Relaxed structures from a DFT study of Co on Bi's site in Bi2Se3 (R-3m)

They can include metastable forms and reference structures, such as a clean host or a free molecule. Learned potentials proposed many of the starting structures, and made any amorphous part.

A periodic cell (Bi19CoSe30, charge -2, net moment 2 μB), relaxed in HSE06 with forces of up to 0.18 eV/Å left:
50
Lattice="-10.3616 3.5894 0 -4.1447 -4.7858 -9.76 -6.217 -5.9823 9.76" pbc="T T T"
Bi -12.439 -2.4 -7.849
Bi -8.292 -2.379 -7.842
Se -14.529 -3.603 -6.327
Se -10.345 -3.58 -6.33
Se -6.241 -3.584 -6.329
Se -12.43 0.023 -6.328
Se -16.579 -4.786 -3.428
Se -12.451 -4.795 -3.429
Se -8.293 -4.788 -3.414
Se -14.521 -1.207 -3.434
Se -10.329 -1.228 -3.389
Se -6.227 -1.224 -3.421
Bi -18.681 -6 -1.905
Bi -10.372 -5.983 -1.907
Bi -6.203 -5.977 -1.879
Bi -14.529 -5.929 -1.872
Bi -12.429 -2.393 -1.863
Bi -4.149 -2.406 -1.894
Bi -8.244 -2.407 -1.849
Bi -10.408 1.164 -1.848
Se -10.349 -10.757 -0.013
Se -16.597 -7.2 -0.017
Se -12.433 -7.201 -0.019
Se -8.307 -7.19 -0.009
Se -10.375 -3.592 -0.025
Se -14.504 -3.538 0
Se -12.496 -0.046 0.03
Se -8.286 0.02 -0.023
Se -4.148 0.014 -0.005
Se -6.092 -3.655 0.07
Bi -10.372 -8.359 1.931
Bi -8.187 -4.812 1.949
Bi -16.549 -4.682 1.937
Bi -12.442 -4.688 1.927
Bi -6.165 -1.284 1.933
Bi -2.15 -1.275 1.922
Co -14.531 -1.169 1.892
Bi -10.445 -1.236 1.923
Se -12.626 -2.271 3.224
Se -6.036 -5.882 3.275
Se -4.143 -2.562 3.281
Se -10.345 -5.958 3.442
Se -14.499 -5.93 3.444
Se -8.269 -2.418 3.45
Se -8.296 -7.204 6.327
Se -14.543 -3.603 6.327
Se -10.375 -3.579 6.323
Se -6.224 -3.596 6.308
Bi -8.319 -4.769 7.835
Bi -12.473 -4.76 7.857

A periodic cell (Bi19CoSe30, charge +4), relaxed in HSE06 with forces of up to 0.11 eV/Å left:
50
Lattice="-10.3616 3.5894 0 -4.1447 -4.7858 -9.76 -6.217 -5.9823 9.76" pbc="T T T"
Bi -8.283 -2.499 -7.772
Bi -12.358 -2.37 -7.669
Se -6.174 -3.61 -6.28
Se -14.498 -3.509 -6.271
Se -10.343 -3.666 -6.243
Se -12.407 0.05 -6.234
Se -14.526 -1.234 -3.462
Se -10.334 -1.247 -3.457
Se -16.649 -4.827 -3.443
Se -12.511 -4.822 -3.444
Se -8.317 -4.779 -3.443
Se -6.227 -1.172 -3.448
Bi -14.523 -5.978 -1.96
Bi -8.33 -2.418 -1.992
Bi -10.395 1.175 -2.003
Bi -10.4 -5.982 -1.911
Bi -6.25 -5.968 -1.879
Bi -18.668 -5.905 -1.925
Bi -12.552 -2.383 -1.942
Bi -4.161 -2.426 -1.866
Se -8.325 -7.196 0.001
Se -12.465 -7.143 0.043
Se -4.163 -0.032 -0.02
Se -5.894 -3.767 0.133
Se -10.274 -3.634 0.126
Se -14.517 -3.273 0.138
Se -12.597 -0.114 0.075
Se -0.109 -0.058 0.105
Se -16.606 -7.039 0.17
Se -8.369 -0.044 0.182
Co -14.356 -1.133 1.37
Bi -12.607 -4.933 1.836
Bi -8.484 -4.707 1.845
Bi -1.923 -1.104 1.843
Bi -16.601 -4.927 1.859
Bi -6.309 -1.255 1.867
Bi -10.292 -1.005 1.89
Bi -10.348 -8.32 1.977
Se -4.183 -2.988 3.067
Se -13.033 -2.24 3.157
Se -10.426 -5.906 3.438
Se -8.343 -2.366 3.427
Se -14.549 -6.065 3.456
Se -15.247 -1.609 3.487
Se -8.232 -7.168 6.287
Se -10.447 -3.573 6.318
Se -14.562 -3.639 6.353
Se -6.242 -3.586 6.351
Bi -12.418 -4.837 7.771
Bi -8.314 -4.848 7.85

A periodic cell (Bi19CoSe30, net moment 2 μB), relaxed in HSE06:
50
Lattice="-10.3616 3.5894 0 -4.1447 -4.7858 -9.76 -6.217 -5.9823 9.76" pbc="T T T"
Se -4.174 -4.785 -9.738
Bi -12.413 -2.387 -7.802
Bi -8.282 -2.401 -7.814
Se -14.521 -3.586 -6.301
Se -10.345 -3.602 -6.313
Se -6.242 -3.609 -6.297
Se -12.421 0.034 -6.299
Se -16.607 -4.803 -3.426
Se -12.462 -4.784 -3.419
Se -8.303 -4.803 -3.432
Se -14.528 -1.211 -3.449
Se -10.387 -1.195 -3.421
Se -6.212 -1.179 -3.438
Bi -18.678 -5.971 -1.878
Bi -14.52 -5.992 -1.905
Bi -10.377 -5.991 -1.879
Bi -6.247 -5.978 -1.915
Bi -12.451 -2.385 -1.918
Bi -8.276 -2.392 -1.889
Bi -4.167 -2.384 -1.929
Bi -10.393 1.198 -1.904
Se -16.594 -7.162 0.022
Se -12.44 -7.187 0
Se -8.309 -7.201 -0.005
Se -10.34 -3.58 0.004
Se -6.186 -3.595 -0.014
Se -8.265 0 0.001
Se -4.161 0.006 -0.005
Se -14.505 -3.334 0.175
Se -12.659 -0.121 0.16
Co -14.428 -1.246 1.636
Bi -8.228 -4.773 1.888
Bi -16.519 -4.725 1.916
Bi -6.209 -1.276 1.874
Bi -2.093 -1.284 1.917
Bi -10.365 -8.375 1.968
Bi -12.414 -4.726 1.97
Bi -10.421 -1.229 1.958
Se -5.858 -5.764 3.14
Se -4.155 -2.809 3.131
Se -12.566 -2.303 3.299
Se -8.286 -2.414 3.429
Se -14.493 -5.944 3.457
Se -10.309 -5.946 3.466
Se -8.278 -7.177 6.322
Se -6.227 -3.588 6.34
Se -14.603 -3.648 6.357
Se -10.38 -3.52 6.357
Bi -12.47 -4.8 7.913
Bi -8.286 -4.752 7.892

A periodic cell (Bi19CoSe30, net moment 4 μB), relaxed in HSE06 with forces of up to 0.15 eV/Å left:
50
Lattice="-10.3616 3.5894 0 -4.1447 -4.7858 -9.76 -6.217 -5.9823 9.76" pbc="T T T"
Bi -12.422 -2.388 -7.832
Bi -8.289 -2.388 -7.823
Se -14.531 -3.591 -6.319
Se -10.351 -3.588 -6.316
Se -6.238 -3.592 -6.312
Se -12.414 0.035 -6.309
Se -16.592 -4.787 -3.434
Se -12.453 -4.794 -3.432
Se -8.278 -4.804 -3.428
Se -14.503 -1.202 -3.44
Se -10.314 -1.226 -3.412
Se -6.188 -1.21 -3.433
Bi -18.67 -5.983 -1.905
Bi -14.523 -5.961 -1.891
Bi -10.374 -5.99 -1.909
Bi -6.213 -5.987 -1.898
Bi -12.431 -2.399 -1.889
Bi -8.255 -2.41 -1.89
Bi -4.14 -2.407 -1.895
Bi -10.372 1.192 -1.892
Se -16.599 -7.19 -0.009
Se -12.432 -7.183 -0.009
Se -8.296 -7.185 -0.003
Se -10.35 -3.58 -0.013
Se -8.302 0.013 -0.018
Se -4.177 0.008 0.001
Se -6.121 -3.65 0.077
Se -14.481 -3.455 0.074
Se -12.55 -0.073 0.082
Co -14.483 -1.233 1.803
Bi -8.228 -4.79 1.939
Bi -16.547 -4.715 1.926
Bi -12.45 -4.719 1.936
Bi -6.201 -1.276 1.925
Bi -2.117 -1.268 1.919
Bi -10.434 -1.206 1.91
Bi -10.37 -8.371 1.958
Se -4.162 -2.628 3.237
Se -6.022 -5.86 3.258
Se -12.625 -2.271 3.262
Se -8.315 -2.405 3.45
Se -10.346 -5.953 3.461
Se -14.489 -5.93 3.465
Se -8.306 -7.199 6.323
Se -14.559 -3.608 6.313
Se -10.381 -3.551 6.328
Se -6.237 -3.602 6.316
Bi -12.455 -4.767 7.856
Bi -8.302 -4.775 7.858
Se -6.234 -5.979 9.753

A periodic cell (Bi19CoSe30, charge +2, net moment 2 μB), relaxed in HSE06:
50
Lattice="-10.3616 3.5894 0 -4.1447 -4.7858 -9.76 -6.217 -5.9823 9.76" pbc="T T T"
Se -4.185 -4.793 -9.727
Bi -12.409 -2.403 -7.787
Bi -8.288 -2.421 -7.798
Se -14.536 -3.598 -6.31
Se -10.349 -3.644 -6.284
Se -6.233 -3.639 -6.306
Se -12.387 0.053 -6.297
Se -16.607 -4.8 -3.44
Se -12.484 -4.809 -3.43
Se -8.283 -4.795 -3.426
Se -14.506 -1.198 -3.436
Se -10.286 -1.231 -3.407
Se -6.203 -1.188 -3.44
Bi -14.537 -5.989 -1.916
Bi -10.379 -5.989 -1.891
Bi -6.223 -5.981 -1.906
Bi -18.668 -5.949 -1.877
Bi -12.448 -2.414 -1.894
Bi -8.289 -2.386 -1.926
Bi -4.14 -2.386 -1.905
Bi -10.342 1.236 -1.903
Se -16.599 -7.155 0.041
Se -12.448 -7.159 0.018
Se -8.306 -7.186 0.006
Se -10.344 -3.588 0.005
Se -8.287 0.002 0.03
Se -4.165 0.006 0.015
Se -5.934 -3.761 0.184
Se -14.476 -3.287 0.185
Se -12.693 -0.167 0.174
Co -14.499 -1.197 1.56
Bi -8.231 -4.761 1.925
Bi -16.523 -4.723 1.911
Bi -12.47 -4.721 1.925
Bi -6.22 -1.3 1.922
Bi -2.091 -1.299 1.907
Bi -10.456 -1.204 1.906
Bi -10.36 -8.352 1.987
Se -5.803 -5.72 3.068
Se -4.16 -2.889 3.073
Se -12.842 -2.15 3.098
Se -14.504 -5.946 3.453
Se -10.333 -5.927 3.481
Se -8.313 -2.403 3.456
Se -8.271 -7.174 6.33
Se -6.231 -3.598 6.336
Se -10.401 -3.52 6.348
Se -14.562 -3.621 6.356
Bi -12.458 -4.8 7.911
Bi -8.289 -4.759 7.895

A periodic cell (Bi19CoSe30, charge +2), relaxed in HSE06:
50
Lattice="-10.3616 3.5894 0 -4.1447 -4.7858 -9.76 -6.217 -5.9823 9.76" pbc="T T T"
Se -4.174 -4.777 -9.731
Bi -12.4 -2.411 -7.773
Bi -8.286 -2.432 -7.786
Se -14.508 -3.594 -6.3
Se -10.337 -3.63 -6.268
Se -6.22 -3.632 -6.286
Se -12.414 0.036 -6.272
Se -14.494 -1.198 -3.454
Se -16.589 -4.805 -3.442
Se -12.45 -4.806 -3.436
Se -8.274 -4.804 -3.439
Se -10.32 -1.227 -3.416
Se -6.227 -1.17 -3.443
Bi -18.664 -5.962 -1.877
Bi -14.518 -5.978 -1.91
Bi -10.366 -6.002 -1.879
Bi -6.223 -5.992 -1.938
Bi -12.443 -2.416 -1.919
Bi -8.3 -2.383 -1.939
Bi -4.153 -2.373 -1.938
Bi -10.363 1.234 -1.892
Se -12.433 -7.151 0.019
Se -8.299 -7.202 -0.004
Se -10.347 -3.602 0.014
Se -8.293 -0.015 0.035
Se -4.161 0.013 0.007
Se -16.567 -7.127 0.054
Se -6.007 -3.736 0.149
Se -12.65 -0.139 0.134
Se -14.494 -3.366 0.15
Co -14.503 -1.189 1.539
Bi -16.552 -4.765 1.925
Bi -12.467 -4.744 1.913
Bi -8.27 -4.747 1.913
Bi -6.216 -1.276 1.916
Bi -2.072 -1.276 1.914
Bi -10.408 -1.193 1.899
Bi -10.365 -8.354 1.994
Se -5.853 -5.727 3.116
Se -4.149 -2.825 3.14
Se -12.796 -2.17 3.131
Se -14.515 -5.957 3.465
Se -10.355 -5.924 3.487
Se -8.31 -2.4 3.451
Se -8.28 -7.171 6.327
Se -6.22 -3.604 6.347
Se -10.413 -3.524 6.349
Se -14.581 -3.635 6.357
Bi -12.456 -4.791 7.904
Bi -8.297 -4.763 7.89

A periodic cell (Bi19CoSe30, charge +1, net moment 3 μB), relaxed in HSE06 with forces of up to 0.11 eV/Å left:
50
Lattice="-10.3616 3.5894 0 -4.1447 -4.7858 -9.76 -6.217 -5.9823 9.76" pbc="T T T"
Se -4.149 -4.772 -9.734
Bi -12.42 -2.396 -7.796
Bi -8.29 -2.405 -7.791
Se -14.518 -3.602 -6.301
Se -10.342 -3.614 -6.291
Se -6.231 -3.615 -6.285
Se -12.429 0.042 -6.285
Se -8.279 -4.808 -3.453
Se -14.499 -1.192 -3.451
Se -16.588 -4.808 -3.434
Se -12.442 -4.794 -3.434
Se -10.361 -1.194 -3.436
Se -6.223 -1.175 -3.446
Bi -18.671 -5.978 -1.877
Bi -14.517 -5.987 -1.904
Bi -10.363 -5.989 -1.882
Bi -6.229 -5.98 -1.924
Bi -12.433 -2.397 -1.932
Bi -8.274 -2.401 -1.909
Bi -4.17 -2.365 -1.931
Bi -10.389 1.206 -1.907
Se -12.429 -7.179 -0.005
Se -8.298 -7.2 -0.01
Se -16.565 -7.146 0.033
Se -10.357 -3.596 -0.001
Se -6.178 -3.64 0.014
Se -8.285 0.009 -0.003
Se -4.162 0.021 0.004
Se -14.503 -3.393 0.128
Se -12.671 -0.137 0.161
Co -14.45 -1.231 1.623
Bi -16.54 -4.723 1.918
Bi -8.229 -4.747 1.897
Bi -6.21 -1.268 1.891
Bi -2.094 -1.284 1.919
Bi -10.372 -8.369 1.981
Bi -12.43 -4.715 1.969
Bi -10.428 -1.239 1.955
Se -5.886 -5.758 3.142
Se -4.153 -2.768 3.151
Se -12.604 -2.295 3.291
Se -8.285 -2.403 3.445
Se -14.509 -5.937 3.471
Se -10.341 -5.943 3.473
Se -8.303 -7.184 6.319
Se -6.215 -3.591 6.344
Se -14.609 -3.648 6.35
Se -10.376 -3.536 6.353
Bi -12.464 -4.799 7.903
Bi -8.292 -4.757 7.885

A periodic cell (Bi19CoSe30, charge +1, net moment 5 μB), relaxed in HSE06 with forces of up to 0.15 eV/Å left:
50
Lattice="-10.3616 3.5894 0 -4.1447 -4.7858 -9.76 -6.217 -5.9823 9.76" pbc="T T T"
Se -4.165 -4.782 -9.745
Bi -12.432 -2.401 -7.823
Bi -8.294 -2.397 -7.83
Se -14.546 -3.608 -6.31
Se -10.353 -3.609 -6.31
Se -6.25 -3.608 -6.31
Se -12.433 0.03 -6.306
Se -14.511 -1.205 -3.452
Se -16.586 -4.797 -3.433
Se -12.458 -4.801 -3.449
Se -8.282 -4.794 -3.436
Se -10.321 -1.219 -3.406
Se -6.199 -1.197 -3.44
Bi -18.659 -5.979 -1.903
Bi -14.508 -5.956 -1.879
Bi -10.373 -5.982 -1.914
Bi -6.214 -5.968 -1.908
Bi -12.433 -2.401 -1.895
Bi -8.256 -2.39 -1.892
Bi -4.147 -2.398 -1.914
Bi -10.377 1.207 -1.883
Se -16.597 -7.187 0.002
Se -12.437 -7.187 -0.013
Se -8.306 -7.183 0.001
Se -10.367 -3.589 -0.017
Se -8.275 0.013 -0.008
Se -4.157 0.015 -0.007
Se -6.1 -3.661 0.073
Se -14.493 -3.47 0.074
Se -12.534 -0.073 0.063
Co -14.491 -1.181 1.778
Bi -8.212 -4.789 1.949
Bi -16.54 -4.713 1.939
Bi -12.46 -4.723 1.932
Bi -6.213 -1.283 1.925
Bi -2.113 -1.277 1.924
Bi -10.445 -1.234 1.92
Bi -10.378 -8.369 1.963
Se -4.17 -2.645 3.235
Se -12.643 -2.281 3.246
Se -6.005 -5.856 3.253
Se -14.501 -5.945 3.466
Se -10.348 -5.948 3.467
Se -8.285 -2.403 3.463
Se -8.291 -7.193 6.321
Se -14.555 -3.6 6.321
Se -6.212 -3.596 6.31
Se -10.365 -3.542 6.336
Bi -12.465 -4.764 7.864
Bi -8.294 -4.764 7.856

A periodic cell (Bi19CoSe30, charge +3, net moment 3 μB), relaxed in HSE06 with forces of up to 0.11 eV/Å left:
50
Lattice="-10.3616 3.5894 0 -4.1447 -4.7858 -9.76 -6.217 -5.9823 9.76" pbc="T T T"
Bi -8.298 -2.457 -7.812
Bi -12.41 -2.314 -7.762
Se -10.36 -3.559 -6.257
Se -6.216 -3.542 -6.266
Se -12.408 0.093 -6.308
Se -14.487 -3.518 -6.241
Se -16.624 -4.774 -3.471
Se -12.457 -4.766 -3.489
Se -8.289 -4.773 -3.465
Se -14.471 -1.225 -3.464
Se -10.318 -1.243 -3.398
Se -6.208 -1.246 -3.437
Bi -10.372 -6.014 -1.977
Bi -14.524 -5.923 -1.954
Bi -12.502 -2.396 -1.969
Bi -18.685 -5.964 -1.899
Bi -6.229 -6.008 -1.926
Bi -8.292 -2.421 -1.948
Bi -4.138 -2.432 -1.851
Bi -10.362 1.213 -1.874
Se -14.521 -3.698 -0.128
Se -8.31 -7.185 -0.036
Se -16.6 -7.137 0.042
Se -12.456 -7.147 -0.006
Se -4.115 -0.02 -0.017
Se -10.248 -3.647 0.137
Se -5.987 -3.688 0.17
Se -12.592 -0.091 0.181
Se -8.411 -0.037 0.176
Co -14.469 -0.764 1.682
Bi -16.519 -4.859 1.785
Bi -12.573 -4.914 1.808
Bi -10.362 -8.351 1.929
Bi -8.437 -4.677 1.875
Bi -10.242 -1.014 1.908
Bi -6.152 -1.227 2.003
Bi -2.066 -1.163 1.986
Se -13.382 -2.315 3.275
Se -15.664 -2.219 3.289
Se -14.541 -6.039 3.421
Se -10.425 -5.941 3.406
Se -4.101 -2.425 3.389
Se -8.281 -2.365 3.468
Se -10.414 -3.723 6.246
Se -8.23 -7.21 6.313
Se -6.216 -3.603 6.272
Se -14.54 -3.678 6.385
Bi -12.352 -4.837 7.78
Bi -8.279 -4.842 7.803
Se -6.224 -5.973 9.749

A periodic cell (Bi19CoSe30, charge +3, net moment 1 μB), relaxed in DD-RSH-CAM with forces of up to 0.12 eV/Å left:
50
Lattice="-10.3616 3.5894 0 -4.1447 -4.7858 -9.76 -6.217 -5.9823 9.76" pbc="T T T"
Bi -8.287 -2.484 -7.792
Bi -12.378 -2.347 -7.714
Se -6.217 -3.601 -6.271
Se -12.413 0.09 -6.272
Se -14.482 -3.551 -6.229
Se -10.339 -3.597 -6.236
Se -16.603 -4.778 -3.482
Se -12.498 -4.798 -3.49
Se -8.309 -4.765 -3.494
Se -14.505 -1.204 -3.506
Se -6.197 -1.175 -3.454
Se -10.345 -1.224 -3.448
Bi -10.374 -6.008 -1.968
Bi -12.533 -2.376 -1.981
Bi -8.293 -2.403 -1.975
Bi -18.666 -5.951 -1.886
Bi -6.239 -5.987 -1.93
Bi -14.545 -5.926 -1.943
Bi -4.137 -2.394 -1.906
Bi -10.373 1.183 -1.903
Se -10.361 -10.733 -0.016
Se -8.317 -7.174 -0.023
Se -12.452 -7.12 0.028
Se -14.525 -3.404 0.023
Se -4.091 -0.023 -0.009
Se -16.607 -7.133 0.084
Se -10.257 -3.635 0.129
Se -6.078 -3.631 0.053
Se -12.519 -0.078 0.077
Se -8.389 -0.026 0.167
Co -14.496 -1.031 1.486
Bi -10.373 -8.36 1.936
Bi -12.591 -4.881 1.877
Bi -16.52 -4.847 1.866
Bi -8.429 -4.694 1.857
Bi -2.051 -1.237 1.949
Bi -10.233 -1.042 1.894
Bi -6.115 -1.279 1.962
Se -4.073 -2.62 3.227
Se -10.427 -5.909 3.416
Se -13.411 -2.38 3.435
Se -8.262 -2.37 3.444
Se -15.696 -2.306 3.374
Se -14.547 -6.066 3.456
Se -8.22 -7.157 6.295
Se -10.426 -3.553 6.301
Se -6.197 -3.599 6.277
Se -14.504 -3.657 6.395
Bi -12.362 -4.79 7.828
Bi -8.239 -4.813 7.852

A periodic cell (Bi19CoSe30, charge +3, net moment 1 μB), relaxed in DD-RSH-CAM with forces of up to 0.11 eV/Å left:
50
Lattice="-10.3616 3.5894 0 -4.1447 -4.7858 -9.76 -6.217 -5.9823 9.76" pbc="T T T"
Bi -8.285 -2.481 -7.794
Bi -12.388 -2.34 -7.724
Se -6.205 -3.594 -6.269
Se -12.412 0.088 -6.274
Se -10.348 -3.593 -6.234
Se -14.472 -3.543 -6.228
Se -16.596 -4.78 -3.483
Se -12.48 -4.797 -3.492
Se -8.313 -4.766 -3.498
Se -14.502 -1.203 -3.505
Se -10.344 -1.219 -3.449
Se -6.209 -1.18 -3.445
Bi -10.361 -6.007 -1.972
Bi -14.536 -5.926 -1.951
Bi -12.523 -2.373 -1.992
Bi -8.299 -2.417 -1.968
Bi -18.665 -5.967 -1.879
Bi -6.227 -5.99 -1.939
Bi -4.143 -2.39 -1.906
Bi -10.371 1.179 -1.898
Se -10.355 -10.737 -0.015
Se -8.304 -7.176 -0.028
Se -12.449 -7.127 0.025
Se -6.108 -3.614 0.04
Se -14.521 -3.463 -0.01
Se -4.086 -0.026 -0.005
Se -16.587 -7.124 0.071
Se -10.263 -3.634 0.123
Se -12.509 -0.068 0.064
Se -8.408 -0.027 0.156
Co -14.51 -0.991 1.48
Bi -8.437 -4.693 1.848
Bi -10.367 -8.364 1.925
Bi -12.579 -4.887 1.877
Bi -16.516 -4.835 1.863
Bi -10.228 -1.042 1.901
Bi -6.124 -1.262 1.963
Bi -2.072 -1.228 1.957
Se -4.095 -2.548 3.292
Se -10.42 -5.92 3.421
Se -8.265 -2.366 3.446
Se -15.726 -2.303 3.406
Se -14.543 -6.068 3.456
Se -13.434 -2.424 3.452
Se -8.225 -7.155 6.305
Se -10.412 -3.583 6.301
Se -6.192 -3.607 6.276
Se -14.497 -3.669 6.389
Bi -12.356 -4.794 7.829
Bi -8.234 -4.81 7.851

A periodic cell (Bi19CoSe30, charge +2), relaxed in DD-RSH-CAM with forces of up to 0.13 eV/Å left:
50
Lattice="-10.3616 3.5894 0 -4.1447 -4.7858 -9.76 -6.217 -5.9823 9.76" pbc="T T T"
Bi -8.274 -2.472 -7.788
Bi -12.365 -2.338 -7.745
Se -10.332 -3.617 -6.269
Se -6.213 -3.624 -6.269
Se -14.483 -3.532 -6.266
Se -12.375 0.082 -6.269
Se -16.596 -4.791 -3.455
Se -8.306 -4.766 -3.457
Se -14.471 -1.208 -3.474
Se -12.484 -4.807 -3.436
Se -10.305 -1.222 -3.43
Se -6.205 -1.18 -3.438
Bi -8.299 -2.397 -1.97
Bi -14.544 -5.956 -1.933
Bi -10.37 -6.01 -1.912
Bi -6.236 -5.991 -1.917
Bi -18.673 -5.949 -1.882
Bi -12.51 -2.384 -1.945
Bi -4.135 -2.388 -1.889
Bi -10.37 1.229 -1.914
Se -10.385 -10.736 -0.01
Se -8.284 -7.175 0.003
Se -12.433 -7.134 0.032
Se -4.136 -0.008 -0.016
Se -16.596 -7.136 0.062
Se -5.963 -3.716 0.139
Se -10.236 -3.636 0.137
Se -14.497 -3.299 0.094
Se -12.643 -0.145 0.155
Se -8.435 -0.037 0.154
Co -14.493 -1.104 1.479
Bi -16.505 -4.818 1.867
Bi -12.569 -4.838 1.883
Bi -8.426 -4.689 1.873
Bi -6.134 -1.287 1.902
Bi -2.067 -1.248 1.901
Bi -10.266 -1.035 1.906
Bi -10.365 -8.37 1.968
Se -4.118 -2.788 3.068
Se -15.693 -2.243 3.233
Se -13.361 -2.289 3.269
Se -10.412 -5.906 3.437
Se -8.286 -2.356 3.427
Se -14.519 -6.03 3.458
Se -8.245 -7.152 6.298
Se -6.226 -3.586 6.302
Se -10.456 -3.547 6.319
Se -14.554 -3.65 6.371
Bi -12.403 -4.775 7.846
Bi -8.247 -4.792 7.863

A periodic cell (Bi19CoSe30, charge +2, net moment 2 μB), relaxed in DD-RSH-CAM with forces of up to 0.14 eV/Å left:
50
Lattice="-10.3616 3.5894 0 -4.1447 -4.7858 -9.76 -6.217 -5.9823 9.76" pbc="T T T"
Bi -8.272 -2.484 -7.793
Bi -12.374 -2.344 -7.746
Se -10.336 -3.591 -6.252
Se -6.191 -3.597 -6.259
Se -14.481 -3.531 -6.25
Se -12.387 0.071 -6.271
Se -16.591 -4.792 -3.477
Se -12.466 -4.809 -3.468
Se -8.3 -4.776 -3.468
Se -14.476 -1.206 -3.502
Se -6.217 -1.167 -3.457
Se -10.328 -1.222 -3.441
Bi -12.509 -2.387 -1.985
Bi -8.279 -2.419 -1.962
Bi -18.668 -5.962 -1.886
Bi -10.372 -6.013 -1.937
Bi -6.225 -6.005 -1.933
Bi -14.537 -5.93 -1.927
Bi -4.142 -2.387 -1.918
Bi -10.38 1.182 -1.906
Se -8.276 -7.17 -0.011
Se -12.428 -7.12 0.035
Se -6.111 -3.621 0.036
Se -14.492 -3.454 0.009
Se -12.528 -0.054 0.046
Se -4.128 -0.027 -0.018
Se -16.584 -7.121 0.067
Se -10.26 -3.637 0.119
Se -8.428 -0.03 0.136
Co -14.509 -1 1.474
Bi -10.362 -8.374 1.942
Bi -16.515 -4.855 1.858
Bi -12.569 -4.896 1.878
Bi -8.443 -4.689 1.855
Bi -6.116 -1.247 1.945
Bi -2.088 -1.217 1.945
Bi -10.24 -1.033 1.907
Se -4.111 -2.55 3.275
Se -10.407 -5.926 3.436
Se -13.421 -2.404 3.438
Se -8.286 -2.357 3.441
Se -15.712 -2.315 3.407
Se -14.529 -6.07 3.465
Se -8.238 -7.146 6.295
Se -10.448 -3.57 6.3
Se -6.227 -3.608 6.29
Se -14.511 -3.653 6.388
Bi -12.37 -4.786 7.825
Bi -8.259 -4.809 7.848
Se -6.231 -5.952 9.727

A periodic cell (Bi19CoSe30, charge +1, net moment 1 μB), relaxed in DD-RSH-CAM:
50
Lattice="-10.3616 3.5894 0 -4.1447 -4.7858 -9.76 -6.217 -5.9823 9.76" pbc="T T T"
Bi -12.426 -2.412 -7.814
Bi -8.291 -2.393 -7.804
Se -14.535 -3.598 -6.296
Se -10.345 -3.599 -6.285
Se -6.235 -3.592 -6.285
Se -12.42 0.032 -6.289
Se -16.571 -4.794 -3.454
Se -12.443 -4.795 -3.464
Se -8.279 -4.795 -3.455
Se -14.507 -1.195 -3.475
Se -6.203 -1.194 -3.466
Se -10.321 -1.216 -3.439
Bi -18.661 -5.973 -1.892
Bi -14.508 -5.954 -1.904
Bi -10.373 -5.98 -1.907
Bi -6.211 -5.968 -1.928
Bi -12.424 -2.398 -1.91
Bi -8.255 -2.387 -1.915
Bi -4.144 -2.385 -1.93
Bi -10.362 1.214 -1.916
Se -10.362 -10.76 0.007
Se -16.579 -7.179 0.004
Se -12.425 -7.193 -0.01
Se -8.291 -7.18 -0.001
Se -10.372 -3.575 -0.023
Se -8.293 0.024 -0.02
Se -4.164 0.014 0.007
Se -6.107 -3.647 0.061
Se -14.49 -3.448 0.084
Se -12.572 -0.076 0.083
Co -14.512 -1.198 1.661
Bi -8.223 -4.787 1.948
Bi -16.544 -4.714 1.944
Bi -12.452 -4.701 1.937
Bi -6.198 -1.275 1.927
Bi -2.126 -1.274 1.931
Bi -10.445 -1.23 1.933
Bi -10.373 -8.36 1.973
Se -6.005 -5.843 3.24
Se -4.17 -2.641 3.235
Se -12.631 -2.278 3.272
Se -14.496 -5.936 3.484
Se -10.345 -5.941 3.486
Se -8.298 -2.4 3.475
Se -8.293 -7.188 6.292
Se -14.54 -3.606 6.307
Se -6.218 -3.593 6.308
Se -10.361 -3.538 6.317
Bi -12.45 -4.767 7.867
Bi -8.291 -4.764 7.86

A periodic cell (Bi19CoSe30), relaxed in DD-RSH-CAM with forces of up to 0.11 eV/Å left:
50
Lattice="-10.3616 3.5894 0 -4.1447 -4.7858 -9.76 -6.217 -5.9823 9.76" pbc="T T T"
Bi -12.412 -2.391 -7.795
Bi -8.285 -2.408 -7.805
Se -14.521 -3.589 -6.303
Se -10.345 -3.617 -6.297
Se -6.245 -3.618 -6.284
Se -12.402 0.045 -6.282
Se -14.508 -1.219 -3.454
Se -16.595 -4.798 -3.436
Se -12.475 -4.797 -3.424
Se -8.294 -4.792 -3.425
Se -10.314 -1.226 -3.414
Se -6.223 -1.19 -3.43
Bi -18.675 -5.965 -1.881
Bi -14.537 -5.997 -1.915
Bi -10.375 -5.99 -1.882
Bi -6.223 -5.984 -1.905
Bi -12.451 -2.409 -1.881
Bi -8.306 -2.379 -1.916
Bi -4.146 -2.394 -1.92
Bi -10.349 1.23 -1.891
Se -16.598 -7.169 0.022
Se -12.44 -7.168 0.018
Se -8.306 -7.201 0.005
Se -10.345 -3.585 0.008
Se -8.299 -0.008 0.024
Se -4.16 -0.001 -0.002
Se -0.03 0 0.013
Se -5.953 -3.729 0.158
Se -14.489 -3.305 0.167
Se -12.675 -0.136 0.163
Co -14.497 -1.193 1.576
Bi -8.198 -4.778 1.93
Bi -16.52 -4.717 1.929
Bi -12.463 -4.718 1.921
Bi -6.189 -1.305 1.915
Bi -2.106 -1.291 1.915
Bi -10.451 -1.202 1.917
Bi -10.369 -8.359 1.995
Se -5.809 -5.753 3.113
Se -4.145 -2.848 3.112
Se -12.827 -2.169 3.112
Se -8.308 -2.406 3.447
Se -14.49 -5.951 3.462
Se -10.326 -5.93 3.472
Se -8.266 -7.178 6.322
Se -14.575 -3.635 6.338
Se -6.232 -3.587 6.329
Se -10.404 -3.532 6.333
Bi -12.467 -4.787 7.909
Bi -8.286 -4.767 7.877
